Simulation summary

crystal	space group	case	functional	remark	result	experiment
Na2SVO4F3	P-1	-	hybrid DFT (HSE06)	doubtful	calculated largest Eg near the Fermi energy 3.321 eV	-
Ga3Al5As8	Cm	neutral As on the Ga site (As_Ga) (site 2 of 2), cell size N_atoms = 64	DD-PBE0+SOC	doubtful	calculated largest Eg near the Fermi energy 0.896 eV	-
Cs2NH5	Cm	-	hybrid DFT (HSE06)	-	calculated largest Eg near the Fermi energy 3.930 eV; calculated HOMO-LUMO gap 3.930 eV	-
In4Ga2Se5S	P3m1	-	SCAN+rVV10	-	calculated largest Eg near the Fermi energy 0.723 eV; calculated HOMO-LUMO gap 0.723 eV	-
Mg3CdSe4	P-43m	P substituting for Se (P_Se), 1 out of 16	hybrid DFT (HSE06)	-	calculated largest Eg near the Fermi energy 2.422 eV	-
orthorhombic CaZrO3	Pnma	-	hybrid DFT (HSE06)	-	calculated largest Eg near the Fermi energy 5.674 eV; calculated HOMO-LUMO gap 5.674 eV	-
CaGe2O5	Pbam	-	r2SCAN+D3(BJ)-ATM	-	calculated largest Eg near the Fermi energy 3.847 eV; calculated HOMO-LUMO gap 3.847 eV	-
InGaS3	P6_1	Cd substituting for In (Cd_In), 1 out of 6	r2SCAN+rVV10	-	calculated largest Eg near the Fermi energy 2.330 eV; calculated HOMO-LUMO gap 0.000 eV	undoped InGaS3 (P61): band gap = 2.73 eV (imaging spectroscopic ellipsometry)
Ga5Al3As8	P1	neutral Li interstitial (Li_i), cell size N_atoms = 32	DFT (LDA)	-	calculated largest Eg near the Fermi energy 0.695 eV; calculated HOMO-LUMO gap 0.000 eV	-
Li3N	P6/mmm	C substituting for N (C_N), 1 out of 8	LAK	-	calculated largest Eg near the Fermi energy 0.966 eV; calculated HOMO-LUMO gap 0.000 eV	undoped Li3N (P6/mmm): band gap = 2.2 eV (300 K)
SrCa2As2	P-3m1	Mg substituting for Ca (Mg_Ca), 1 out of 12	r2SCAN0	-	calculated largest Eg near the Fermi energy 3.058 eV; calculated HOMO-LUMO gap 3.058 eV	-
SrGe2As2	-	free-standing 2D crystal	HSEsol	-	calculated largest Eg near the Fermi energy 1.165 eV; calculated HOMO-LUMO gap 1.165 eV	-
Li6NCl3	P-3m1	-	DD-r2SCANH	-	calculated largest Eg near the Fermi energy 4.348 eV; calculated HOMO-LUMO gap 4.348 eV	-
CsK2Au3Sb2	R-3m	neutral Cs on the K site (Cs_K), cell size N_atoms = 32	hybrid DFT (HSE06)	-	calculated largest Eg near the Fermi energy 1.450 eV; calculated HOMO-LUMO gap 1.450 eV	-
Na2MnGeO4	Pc	neutral Mn vacancy, 32-atom cell	hybrid DFT (HSE06)	doubtful	calculated largest Eg near the Fermi energy 2.094 eV	-
Ge3Si	R3m	In substituting for Ge (In_Ge) (site 4 of 12), 1 out of 36	hybrid DFT (HSE06)	doubtful	calculated largest Eg near the Fermi energy 0.811 eV	-
Mg3ZnSe4	P-43m	-	hybrid DFT (HSE06)	-	calculated largest Eg near the Fermi energy 3.206 eV; calculated HOMO-LUMO gap 3.206 eV	-
monoclinic In2Ge2O7	-	Co substituting for Ge (Co_Ge), 1 out of 8	DFT (r2SCAN)	-	calculated largest Eg near the Fermi energy 1.423 eV; calculated HOMO-LUMO gap 1.423 eV	undoped In2Ge2O7 (C2/m): band gap = 4.43 eV
La2W2O9	P-1	Ta substituting for W (Ta_W) (5-fold site), 1 out of 4	r2SCAN+D3(BJ)	-	calculated largest Eg near the Fermi energy 2.765 eV; calculated HOMO-LUMO gap 0.790 eV	-
HgZn2S3	Pmm2	Cd substituting for Hg, 12.5% Cd	DFT (PBEsol)	-	calculated largest Eg near the Fermi energy 0.922 eV; calculated HOMO-LUMO gap 0.922 eV	-
YSc5AlN7	Cm	-	hybrid DFT (HSE06)	-	calculated largest Eg near the Fermi energy 1.185 eV; calculated HOMO-LUMO gap 1.185 eV	-
chalcopyrite-type CuPN2	-	vanadium substituting for P, 1 out of 10	BEEF-vdW	-	calculated largest Eg near the Fermi energy 0.979 eV; calculated HOMO-LUMO gap 0.979 eV	-
CsCuCdSe2	Cmme	S substituting for Se, 1 in 12	DFT (PBEsol)	-	calculated largest Eg near the Fermi energy 1.512 eV; calculated HOMO-LUMO gap 1.512 eV	-
Mg2GaSbN4	Pmn2_1	-	hybrid DFT (HSE06)	-	calculated largest Eg near the Fermi energy 2.648 eV; calculated HOMO-LUMO gap 2.648 eV	-